First-principles data

| formula | space group | system | measured | method | remark | result |
|---|---|---|---|---|---|---|
| titanium selenide Ti2Se | P6_3/mmc | (0001) biaxial strain, ε = -1.2% | unstrained Ti2Se (Pnnm): volume = 16.46 Å³/atom (diffraction) | HSE06 | - | average volume per atom 16.9 Å3/atom |
| ClHfS2Tl | P2_1/m | - | - | PBEsol | doubtful | reciprocal of the direction-averaged inverse hole effective mass 1.057 mₑ |
| lanthanum mercury hafnium phosphide LaHgHfP3 | P2_1/m | - | - | r2SCAN | - | calculated E_gap 0.00 eV |
| intermetallic AlCu | Cmmm | - | AlCu (C2/m): volume = 14.03 Å³/atom (diffraction) | r2SCAN | - | average volume per atom 14.9 Å3/atom |
| RbKSb2S4 | C2 | - | - | PBEsol | - | average electron effective mass 0.50 mₑ |
| intermetallic Zr7NbPd2 | Amm2 | - | - | WC | doubtful: it includes the strain energy of another functional's geometry | E_f -0.26 eV atom⁻¹ |
| calcium lanthanum silver sulfide CaLaAgS3 | P2_1/m | - | - | LDA | - | reciprocal of the direction-averaged inverse hole effective mass 0.789 mₑ |
| lithium beryllium phosphide LiBeP | P-6m2 | - | - | PBEsol | without LO-TO splitting | ω_max(Γ) 648 1/cm |
| hafnium zirconium germanide HfZrGe | P4/nmm | - | - | HSEsol | - | electronic density of states near the Fermi level (within about 0.2 eV) 0.531 states/eV per atom |
| InGa2P2As | I-4m2 | - | - | GFN1-xTB (tight binding) | - | incompressibility 70 GPa |
| CPbSc3 | Pm-3m | - | a = 4.528 Å (cubic antiperovskite) | PBEsol | - | D_calc 6.411 g/cm3; mean nearest-neighbour (NN) spacing 2.442 angstrom; a 4.510 angstrom; average C-site bond length (6 nearest neighbors) 2.255 angstrom |
| Ga3Rh3Ti3V2W | Imm2 | - | - | r2SCAN | - | E_f -0.54 eV atom⁻¹ |